Calculated properties

crystal, symmetry, system, observed, theory, remark, result
orthorhombic BaMnPbBi, "Imm2, orthorhombic", -, -, GGA-PBEsol, -, density of states within about 0.2 eV of the Fermi level 0.635 states/eV per atom; spin polarisation near the Fermi level 1.00 %; largest spin moment on one atom 3.941 μB
tetragonal Ba4PbSn5O15, "P4/mmm, tetragonal", -2% biaxial strain in the (001) plane, -, PET-OMAD-S (machine-learned potential), -, volume 14 Å³/atom
cubic Ba2ZnWO6, "Fm-3m, cubic", +2.4% uniaxial strain along [110], -, GGA-PBEsol, -, mean electronic relative permittivity 4.988; long-wavelength refractive index (mean over directions) 2.233
TiCoNiGa, P4mm, -, -, GGA-PBE, -, net magnetic moment 0.2 μB/atom
Au2BiSbSe4, Cc, -, -, PBE+D4, -, mean electron effective mass 0.35 m_e
orthorhombic SrPbCuO3, "Imm2, orthorhombic", at 10 GPa, -, GGA-PBEsol, -, lattice constant a 3.370 Å; lattice constant b 3.857 Å; lattice constant c 12.41 Å; density 8.368 g/cm³; mean distance to the nearest neighbour 2.089 Å; shortest distance from Sr to its first shell of neighbours 2.437 Å
trigonal Pt7Rh3, "P3m1, trigonal", -, -, GGA-PBE, doubtful, net magnetic moment 0.0 μB/atom
trigonal NbMo3S4Se4, "P3m1, trigonal", -, -, PBE+D3(BJ), -, formation energy -0.9 eV/atom
cubic VFeCoGe, "F-43m, cubic", -2.25% uniaxial strain along [111], "unstrained VFeCoGe (alloy, Im-3m): saturation moment per atom = 0.4481 μB (100 K, magnetization isotherm to 3 T)", GGA-PBEsol, -, net magnetic moment 0.5 μB/atom
cubic OsO3, "Pm-3m, cubic", -, -, GGA-PBE, doubtful, density of states within about 0.2 eV of the Fermi level 0.395 states/eV per atom
Sr2CuFeF9, P21, -, -, PBE+U, -, lattice constant a 5.804 Å; lattice constant b 7.498 Å; lattice constant c 8.571 Å; β of the conventional cell 93.80 °
Ni2GeSi, P21, +0.5% biaxial strain in the (001) plane, -, GGA-PBE, -, density of states within about 0.2 eV of the Fermi level 0.360 states/eV per atom
orthorhombic TaNb3N4, "Pmm2, orthorhombic", -, -, MS2, -, calculated smallest direct gap 0.761 eV
orthorhombic ZnSiO3, "Ibam, orthorhombic", +0.75% uniaxial strain along [100], "unstrained ZnSiO3 (ilmenite, R-3): density = 5.253 g/cm³ (X-ray density, powder X-ray diffraction)", GGA-PBEsol, -, lattice constant a 9.424 Å; lattice constant b 10.85 Å; lattice constant c 5.486 Å; density 3.351 g/cm³; mean distance to the nearest neighbour 1.689 Å; shortest distance from Si to its first shell of neighbours 1.626 Å
tetragonal Mg3SSe2, "I-4m2, tetragonal", -, -, MACE-MPA-0 (machine-learned potential), -, bulk modulus 51 GPa
monoclinic Li3Ga3VO8, "C2/m, monoclinic", -, -, PBE+U, -, formation energy -2.3 eV/atom